First-principles data

Calculations on 1T-HfS2 in P-3m1 (+2% uniaxial strain along [1-100]) with MACE-MPA-0+D3(BJ) (machine-learned potential) yield an average volume per atom of 22 Å3/atom.

With SevenNet-0 (machine-learned potential), we obtain for CuAu-ordered Ga$_2$SbAs in P$\bar{4}$m2 an average volume per atom of 27 Å3/atom.

Calculations on Al$_2$Ni in Fm$\bar{3}$m with optB86b-vdW yield an average volume per atom of 15 Å3/atom.

With SevenNet-l3i5 (machine-learned potential), we obtain for SrAl2ZrO6 in P4/mmm an average volume per atom of 10 Å3/atom.

With MACE-MPA-0 (machine-learned potential), we obtain for MoVC$_2$ in P$\bar{3}$m1 an average volume per atom of 10 Å3/atom.

With LDA, we obtain for Fe$_2$PtCo in Pmmm (remark: doubtful) an average volume per atom of 11 Å3/atom.

When Ni (Fm-3m) is measured, the volume is 10.94 Å³/atom (diffraction). Calculations on hcp nickel in P6$_3$/mmc with revPBE yield an average volume per atom of 11 Å3/atom.

Calculations on MgZrO3 in P4mm with MACE-MPA-0 (machine-learned potential) yield an average volume per atom of 15 Å3/atom.

Experimentally, CuInO2 (R-3m) at ambient pressure has a volume of 13.60 Å³/atom (diffraction). With PBE+D3(BJ), we obtain for CuInO$_2$ (copper indium oxide) in P4mm (at 8 GPa) an average volume per atom of 11 Å3/atom.

Calculations on Ba$_3$HfPb$_2$O$_9$ in P4/mmm with r²SCAN yield an average volume per atom of 15 Å3/atom.

With optB88-vdW, we obtain for SnGeSi in P3m1 an average volume per atom of 27 Å3/atom.

Calculations on BaPb$_2$As$_2$O$_8$ in P1 (+1% biaxial strain in the (010) plane) with GGA-PBE yield an average volume per atom of 17 Å3/atom.